Computed values

When hexagonal In₂AlN₃ [P6₃mc, #186] is calculated with PBE0@PBE, the computed smallest direct gap is 2.105 eV.
We ran RPBE on anti-CdCl2-type Cs₂O [R3̄m, #166] (remark: doubtful: it relaxed to a cell whose proportions differ from the given one's by over 8%) and found that its computed smallest direct gap is 0.666 eV. In the lab, Cs2O (R-3m) shows a smallest direct gap of 2.2 eV (powder, 4.2 K, optical absorption).
We ran PBE on WMoSb2 [P-6m2] (+1.6% biaxial strain in the (10-10) plane) and found that its volume is 20 Å³ per atom.
When monoclinic VMo₃S₆Se₂ [Pm, #6] is calculated with optB86b-vdW (remark: doubtful), the density of states within about 0.4 eV of the Fermi level is 0.259 states/eV per atom.